DFT results

r2SCAN+rVV10 predicts that Ga2Te2S (Cc) has a formation energy of -0.5 eV/atom. r²SCAN gives ScGa4N5 (R3m) a formation energy of -0.9 eV/atom. r2SCAN+D4 gives Th2HfTe6 (R-3) a formation energy of -1.2 eV/atom. r2SCAN+rVV10 gives orthorhombic K2Zn13Te14 (Cmm2) a formation energy of -0.6 eV/atom. r2SCAN+rVV10 predicts that monoclinic In3AlSb2As2 (Pm) has a formation energy of -0.3 eV/atom. r²SCAN predicts that orthorhombic KTaN2 (Cmce) has a formation energy of -1.0 eV/atom. r²SCAN gives tetragonal PtSi (I4/mcm) a formation energy of -0.6 eV/atom. Measurements on PtSi (Pnma) find a formation enthalpy of -0.62 eV/atom (298.15 K). r2SCAN+D4 gives tetragonal K2HgO2 (I4/mmm) a formation energy of -1.2 eV/atom. r²SCAN gives orthorhombic MnCo2Pt3 (Cmmm) a formation energy of -0.3 eV/atom. r2SCAN+rVV10 predicts that tetragonal Li3SbTe4 (I-42m) has a formation energy of -0.6 eV/atom. r²SCAN gives HfTi2C (Cmmm) a formation energy of -0.5 eV/atom. r²SCAN predicts that trigonal Zr15Ge6C10 (P-3m1) has a formation energy of -0.9 eV/atom. r²SCAN gives 6H hexagonal perovskite BaGeO3 a formation energy of -2.4 eV/atom. r²SCAN gives Rb2Pb2O3 (I213) a formation energy of -1.4 eV/atom. r²SCAN predicts that orthorhombic Ca3Cu2Ga9 (Immm) has a formation energy of -0.4 eV/atom. r²SCAN predicts that orthorhombic TaIr4Ge (Cmmm) has a formation energy of -0.5 eV/atom. r²SCAN gives triclinic Cs2Ir5O10 (P-1) a formation energy of -1.0 eV/atom. r2SCAN+rVV10 gives rhombohedral Bi2SF4 (R-3m) a formation energy of -2.1 eV/atom. r²SCAN gives triclinic Mg16AuZr7O32 (P-1) a formation energy of -3.0 eV/atom. r²SCAN gives Mg2Ru (P-62m) a formation energy of 0.1 eV/atom. r2SCAN+rVV10 predicts that orthorhombic SrIn2Se4 (Pnma) has a formation energy of -1.2 eV/atom. r²SCAN predicts that β-TeO3 has a formation energy of -1.0 eV/atom. Experimentally, it has a formation enthalpy of -348 kJ/mol (298 K). r2SCAN+rVV10 predicts that orthorhombic CsSr5N10 (Cmme) has a formation energy of -0.7 eV/atom. r²SCAN gives CaWN2 (P21/m) a formation energy of -0.9 eV/atom.